DFT-LDA gives FePt4Zn in P4/mmm a magnetic moment of 0.57 Bohr magnetons per atom. HSE06+D3 gives triclinic C12H12N2Te2 in P-1, No. 2 a unit-cell parameter a of 6.785 Å, a b-axis length of 7.691 Å, a c-axis lattice parameter of 7.701 Å, a D_calc of 2.228 g/cm^3, an average nearest-neighbour interatomic distance of 1.216 Å and a min. C–1NN distance of 1.082 Å. PET-OMat-S (machine-learned potential) predicts that tetragonal Sr2Pd4As3 in I-4m2, No. 119 (biaxially strained by -0.5% in the (001) plane) has a volume per atom of 21.2 Å³ per atom. GGA-PBEsol predicts that cubic Mo4Au3O12 in Im-3, No. 204 (biaxially strained by -1% in the (001) plane) has a calculated bandgap energy of 0.00 eV. Measurements on C10H18Br2N4S2Sn (P-1) at ambient pressure find a volume of 11.75 Å³/atom (293 K, diffraction). PET-OMAD-S+D3(BJ) (machine-learned potential) gives triclinic C10H18Br2N4S2Sn in P-1, No. 2 (at 6 gigapascals) a volume per atom of 8.4 Å³ per atom. PBEsol+DMFT predicts that orthorhombic CoPdNi in Imm2, No. 44 has a maximum PM-phase persistent d-shell moment of 1.613 μB, a largest instantaneous d-electron local moment of 1.877 μB and a quasiparticle mass enhancement of 4.348. rMS-RPBEl gives UCoAl in P-62m a density of states N(E) averaged over approximately E_F ± 0.2 eV of 1.339 states/eV per atom, a spin polarization near the Fermi level of 48.86 % and a highest spin magnetic moment among all atomic sites of 1.262 μB. DFT-LDA predicts that monoclinic C2N2O6S2 in C2/c, No. 15 (at 6 gigapascals) (remark: doubtful) has a hole eff. mass (directional harmonic avg.) of 3.546 m0. r2SCAN meta-GGA predicts that Ti2Co3Zn in P-3m1 has a D_calc of 7.645 g/cm^3, an average nearest-neighbour interatomic distance of 2.458 Å, a unit-cell parameter a of 4.102 Å, a c-axis lattice parameter of 10.08 Å and a d_avg (Ti site to first-shell neighbours) of 2.652 Å. MACE-MPA-0 (machine-learned potential) gives rhombohedral Co3Al2Se6 in R3, No. 146 a min. optical phonon freq. at Γ (imag. as negative) of 47.64 cm-1. GGA-PBEsol gives monoclinic PbMg2SeTe2 in Cm, No. 8 a ΔE_f of -0.67 eV atom⁻¹. r2SCAN meta-GGA predicts that tetragonal In3Al2B2N7 in I4mm, No. 107 (at 3 gigapascals) has a relative volume variation of -2.312 %. GGA-PBEsol predicts that tetragonal Sc2CoIn8 in P4/mmm, No. 123 has a density of states N(E) averaged over approximately E_F ± 0.4 eV of 0.444 states/eV per atom, a Voigt–Reuss–Hill shear modulus of 32.76 GPa, a Hill-averaged Young's modulus of 85.67 GPa, a C11 of 128.0 GPa, a C12 of 46.66 GPa and a C13 of 48.57 GPa. HSE06 hybrid DFT gives orthorhombic YLuPt2In4 in Amm2, No. 38 a ΔE_f of -0.90 eV atom⁻¹. r2SCAN meta-GGA predicts that monoclinic SrMg4O5 in C2/m, No. 12 (biaxially strained by +4.5% in the (001) plane) (remark: doubtful) has a strain energy E_s of 27.30 meV/atom. PET-OMat-S (machine-learned potential) predicts that CuAgMgSiSe2Te2 in C2 has a ΔE_f of -0.38 eV atom⁻¹. r2SCAN meta-GGA predicts that orthorhombic SrZrSe3 (strontium zirconium selenide) in Pnma, No. 62 (under uniaxial strain of +1% in the [001] direction, other dimensions fixed) has a hole eff. mass (directional harmonic avg.) of 0.408 m0, a strain energy E_s of 0.604 meV/atom and a σ (uniaxial, tension positive) of 0.830 GPa. r2SCAN meta-GGA gives Hg3Zn3SSe5 in P3m1 (+1.2% biaxial strain in the (0001) plane) (remark: doubtful: the gap is so narrow that the bands may be crossed or inverted) a calculated smallest valence-to-conduction band gap at the same k-point of 0.071 eV. r2SCAN meta-GGA gives triclinic ordered CuGaSeTe0.5S0.5 in P1, No. 1 a volume per atom of 22.3 Å³ per atom. SevenNet-l3i5 (machine-learned potential) gives Nb5Cr in Cmmm (-2% biaxial strain in the (001) plane) a volume per atom of 17.2 Å³ per atom. GGA-PBEsol gives BaSrFe2O6 in P4/mmm (spins parallel) a highest spin magnetic moment among all atomic sites of 2.728 μB, a density of states N(E) averaged over approximately E_F ± 0.4 eV of 0.245 states/eV per atom and a spin polarization near the Fermi level of -28.25 %. Experimentally, CdSiP2 (I-42d) has a formation enthalpy of -108.8 kJ/mol. BLYP predicts that tetragonal CdSiP2 (cadmium silicon phosphide) in P-4m2, No. 115 has a ΔE_f of -0.16 eV atom⁻¹. GGA-PBEsol predicts that MoCoPt2 in Pmm2 (spins parallel) has a volume per atom of 14.0 Å³ per atom. PET-OMat-S (machine-learned potential) predicts that VTl2F4 in I4/mmm (-1% biaxial strain in the (110) plane) has a strain energy E_s of 0.674 meV/atom and an average of the two in-plane principal stresses (tension taken as positive) of -0.594 GPa.